MgZnO2 in Pmc21, #26, Ag_Zn, 1/8 substitution by HSEsol → calculated largest energy gap near the Fermi level 1.984 eV, calculated energy of the lowest unoccupied state relative to the highest occupied state 1.047 eV, total spin moment ms of the cell 1 μ_B, maximum atom-resolved spin moment 0.399 μ_B; vs expt.: MgZnO2 (alloy, P63mc): band gap 4.5 eV (film)
W2S3Se in P-6m2, #187, Cl_S (site 3 of 3), 1/18 substitution by DFT-PBE → calculated largest energy gap near the Fermi level 0.433 eV, calculated energy of the lowest unoccupied state relative to the highest occupied state 0.000 eV
W4SeTe7 in Cm, #8 by rVV10 → calculated largest energy gap near the Fermi level 0.748 eV, calculated energy of the lowest unoccupied state relative to the highest occupied state 0.748 eV
tetragonal ZrO2, V_Zr^{0}, supercell size: 24 atoms by DFT-r2SCAN → calculated largest energy gap near the Fermi level 2.634 eV, calculated energy of the lowest unoccupied state relative to the highest occupied state 1.048 eV; vs expt.: undoped ZrO2 (tetragonal, P42/nmc): band gap 5.8 eV
Al7P3As2Sb2 in R3m, #160 by SCAN → calculated largest energy gap near the Fermi level 0.570 eV, calculated energy of the lowest unoccupied state relative to the highest occupied state 0.570 eV
Ge3Si3N8 in Imm2, #44 by AM05 → calculated largest energy gap near the Fermi level 2.020 eV, calculated energy of the lowest unoccupied state relative to the highest occupied state 2.020 eV
SrCaF4 in R-3m, #166, (0001) biaxial strain ε = -1.5% (a {111} plane of the underlying cubic structure) by PBE0@PBE → calculated largest energy gap near the Fermi level 10.07 eV, calculated energy of the lowest unoccupied state relative to the highest occupied state 10.07 eV
Sc8InGaAl2N12 in P-1, #2, V_Sc^{0} (site 1 of 4), supercell size: 24 atoms by DFT-r2SCAN (remark: doubtful: the moment doesn't fit the electron count, so bands are partly filled on this k-mesh) → calculated largest energy gap near the Fermi level 1.050 eV, calculated energy of the lowest unoccupied state relative to the highest occupied state 0.000 eV
SiGe in Pmma, #51 by DFT-PBEsol → calculated largest energy gap near the Fermi level 0.292 eV, calculated energy of the lowest unoccupied state relative to the highest occupied state 0.292 eV; vs expt.: Si0.5Ge0.5 (alloy, amorphous): optical gap 1.45 eV (film, hydrogenated a-Si,Ge:H, about 50 at.% Ge, glow discharge, Tauc plot)
GeBiSb3Te7 in P3m1, #156, V_Te^{0} (site 1 of 7), supercell size: 36 atoms by PBE0@PBE → calculated largest energy gap near the Fermi level 0.803 eV, calculated energy of the lowest unoccupied state relative to the highest occupied state 0.803 eV
Ge5Si in P3m1, #156, Si_Ge^{0} (site 2 of 5), supercell size: 24 atoms by DFT-r2SCAN → calculated largest energy gap near the Fermi level 0.643 eV, calculated energy of the lowest unoccupied state relative to the highest occupied state 0.643 eV
2H-SnS2, biaxially strained by -1.6% in the (0001) plane by r²SCAN+rVV10 → calculated largest energy gap near the Fermi level 1.792 eV, calculated energy of the lowest unoccupied state relative to the highest occupied state 1.792 eV; vs expt.: unstrained SnS2 (CdI2 type, P-3m1): band gap 2.21 eV (single crystal, 300 K, indirect, allowed transitions, optical absorption)
2H-PbI2 in P-3m1, #164, V_Pb^{0}, -0.75% biaxial strain in the (0001) plane, 27-atom supercell by PBE+D3(BJ) → calculated largest energy gap near the Fermi level 2.258 eV, calculated energy of the lowest unoccupied state relative to the highest occupied state 0.000 eV; vs expt.: undoped PbI2 (P-3m1): band gap 2.55 eV (a direct gap, at about 4 K, from the exciton series)
BaSrPI in R3m, #160 by HSEsol → calculated largest energy gap near the Fermi level 2.064 eV, calculated energy of the lowest unoccupied state relative to the highest occupied state 2.064 eV
Y3ScO6 in R3, #146 by DFT-HSE06 → calculated largest energy gap near the Fermi level 6.178 eV, calculated energy of the lowest unoccupied state relative to the highest occupied state 6.178 eV
HfZr3O8 in I-42m, #121 by HSE06@PBE → calculated largest energy gap near the Fermi level 6.178 eV, calculated energy of the lowest unoccupied state relative to the highest occupied state 6.178 eV
gahnite (ZnAl2O4), Ga_Zn, Ga doping level: 25% by PBEsol+D3 → calculated largest energy gap near the Fermi level 3.368 eV, calculated energy of the lowest unoccupied state relative to the highest occupied state 0.000 eV
hexagonal Na3Bi in P63/mmc, neutral Na vacancy (11-fold site), 24-atom cell by DFT-HSE06 → calculated largest energy gap near the Fermi level 0.268 eV, calculated energy of the lowest unoccupied state relative to the highest occupied state 0.000 eV; vs expt.: Na3Bi (6-layer polytype, P63/mmc): band gap 0.07 eV (film, 3 layers, 4.5 K, scanning tunnelling spectroscopy)
Cd3HgSTe3 in P3m1 by TASK → calculated largest energy gap near the Fermi level 0.951 eV, calculated energy of the lowest unoccupied state relative to the highest occupied state 0.951 eV
Cd2HgS3 in P3m1, #156, V_S^{0} (site 4 of 6), supercell size: 36 atoms by PBEsol0 → calculated largest energy gap near the Fermi level 2.086 eV, calculated energy of the lowest unoccupied state relative to the highest occupied state 2.086 eV
Sc3AlO6 in R3, neutral O vacancy (site 2 of 2), 40-atom cell by DFT (LDA) → calculated largest energy gap near the Fermi level 2.810 eV, calculated energy of the lowest unoccupied state relative to the highest occupied state 1.343 eV
CaZrO3 in P3m1, #156, O_i^{0}, biaxial ε∥ = +2%, (0001) plane in the ordered lattice's basis, cell size 30 atoms by vdW-DF → calculated largest energy gap near the Fermi level 3.348 eV, calculated energy of the lowest unoccupied state relative to the highest occupied state 3.348 eV
Sb2SSeI2 in Pmc21, #26, Te_Se, 1/4 substitution by PBE+D3(BJ) → calculated largest energy gap near the Fermi level 1.147 eV, calculated energy of the lowest unoccupied state relative to the highest occupied state 1.147 eV
W3MoSe4Te4 in Cm, #8 by r²SCAN+rVV10 → calculated largest energy gap near the Fermi level 0.770 eV, calculated energy of the lowest unoccupied state relative to the highest occupied state 0.770 eV
Li2TaNbO6 in R3, #146, W_Nb, 1/4 substitution by HSE06@PBE → calculated largest energy gap near the Fermi level 4.178 eV, calculated energy of the lowest unoccupied state relative to the highest occupied state 1.417 eV, total spin moment ms of the cell 1 μ_B, maximum atom-resolved spin moment 0.581 μ_B
CuAlCr4S8 in I-4m2, neutral Cr vacancy, 28-atom cell by DFT-r2SCAN → calculated largest energy gap near the Fermi level 0.200 eV, calculated energy of the lowest unoccupied state relative to the highest occupied state 0.126 eV
CaI2 in Pnnm by DFT-HSE06 → calculated largest energy gap near the Fermi level 4.662 eV, calculated energy of the lowest unoccupied state relative to the highest occupied state 4.662 eV; vs expt.: CaI2 (P-3m1): band gap 6.0 eV
Ag2GaAlO4 in P-3m1, #164 by DFT-PBEsol → calculated largest energy gap near the Fermi level 0.924 eV, calculated energy of the lowest unoccupied state relative to the highest occupied state 0.924 eV
Li4H8O4Br3Cl in Pm, #6, Ni_Li (site 3 of 3), Ni doping level: 25% by PBE+U → calculated largest energy gap near the Fermi level 1.545 eV, calculated energy of the lowest unoccupied state relative to the highest occupied state 1.545 eV
low cristobalite (SiO2), H_i^{0}, supercell size: 24 atoms by DFT-HSE06 → calculated largest energy gap near the Fermi level 5.383 eV, calculated energy of the lowest unoccupied state relative to the highest occupied state 5.383 eV, total spin moment ms of the cell 1 μ_B, maximum atom-resolved spin moment 0.385 μ_B; vs expt.: undoped SiO2 (hexagonal, P3121): band gap 8.9 eV (direct)
Zn3STe2 in P3m1, #156 by DFT-PBE → calculated largest energy gap near the Fermi level 0.379 eV, calculated energy of the lowest unoccupied state relative to the highest occupied state 0.379 eV
CdSnS3 in R-3, #148 by PBE+rVV10L → calculated largest energy gap near the Fermi level 0.372 eV, calculated energy of the lowest unoccupied state relative to the highest occupied state 0.372 eV